DFT results

With r²SCAN, we obtain for CuTi₃O in Cmcm an energy of formation of -1.25 eV per atom.
Calculations on SnLiNaTe₂(1 0 1) surface in Pnma with r2SCAN+rVV10 yield an ionization potential of 4.59 eV.
With r2SCAN+rVV10, we obtain for VO₂(1 1 1̄) surface in P2₁/c an ionization potential of 5.51 eV.
With HSE06, we obtain for Fe₈CuBa₇As₁₆O₄₄ in Pm (remark: the magnetic order is undecided) a largest atomic moment of 3.77 μB, a magnetisation of 0.01 T and a lead of parallel spins over the best other order of -150 meV per magnetic atom.
With r²SCAN, we obtain for Ni₅As₄S₂(0001) surface in P3̄m1 an adsorption energy of whole H2S in r2SCAN of -0.09 eV.
With r2SCAN+U, we obtain for the (401) surface of Cu2O in C2/m an ionization potential of 6.07 eV. In the lab, Cu2O (Pn-3m) shows an ionisation energy of 5.15 eV (photoemission threshold).
With r²SCAN, we obtain for Ni₃CoYB in P6/mmm (remark: the magnetic order is undecided) a largest atomic moment of 1.85 μB, a magnetisation of 0.00 T, a size of the spin polarisation at Fermi level of 0.00 % and a lead of parallel spins over the best other order of -3 meV per magnetic atom.
With r2SCAN+rVV10, we obtain for BaSiTeO6 in P312 a volume of 13.8 Å³ per atom.
With r2SCAN+rVV10, we obtain for In2Se in R-3m a net moment of 0.00 μB per atom.
With r²SCAN, we obtain for LaSc2O4 in Cmcm an energy of formation of -3.60 eV per atom.
Calculations on a H interstitial (Hᵢ) in In₂IBr in Amm2 with the study of a defect (r2SCAN+rVV10, against HSE06's band edges) yield a defect's formation energy in mid-gap, under the growth that favours it of 1.58 eV.
Calculations on Al₆Ag₂AsP₃S₄ in Pm (start: r²SCAN) with GW (G0W0@r2SCAN) yield a calculated band gap of 3.28 eV.
Calculations on Be₂La₃B₄ in P3̄m1 with r2SCAN+rVV10 yield an energy of formation of -0.05 eV per atom.
With r2SCAN+rVV10, we obtain for a neutral Te vacancy in La4GaTe3 in P2/c (Te-rich) a defect formation energy of 4.66 eV.
With r²SCAN, we obtain for Ba₂₂Rb₂Si₈O₃₉ in P4/m a net moment of 0.00 μB per atom.
Calculations on CdAg₂GeS₄(3 1 0) surface in Pna2₁ with r2SCAN+rVV10 (remark: perhaps lowered by a distortion) yield a surface energy of 0.46 J/m².
With r²SCAN, we obtain for ZnRe2N4 in Pnnm a bulk modulus of 175 GPa.
With HSE06, we obtain for scheelite HfGeO₄ a net moment of 0.00 μB per atom.
Calculations on tetragonal MoGe₂ with r2SCAN+rVV10 yield a volume of 14.9 Å³ per atom. Experimentally, MoGe2 (Pnma) has a volume of 15.65 Å³/atom (diffraction).
Calculations on BiPr₇O₈I₈ in P4mm with r²SCAN yield a shear modulus of 17 GPa and a Young's modulus of 42 GPa.
With r2SCAN+U, we obtain for a neutral Ni vacancy (VNi) in Ni₂MgO₃ in R3m (Ni-rich) a defect formation energy of 3.41 eV.
With r2SCANh, we obtain for In₁₄PdGe₆S₂₈ in P1̄ a density of 4.51 g/cm³ and an energy above competing phases of 112 meV/atom.
Calculations on Sn₅In₂Ru₈Ta₃Na₂ in P4/mmm with r2SCAN+rVV10 yield a shear modulus of 54 GPa and a Young's modulus of 141 GPa.
With band alignment in G0W0 (on r2SCAN's bands), we obtain for CdAs₂O₆(101̄1) surface in P3̄1m an ionisation energy by G0W0 of 9.88 eV and an electron affinity by G0W0 of 4.96 eV.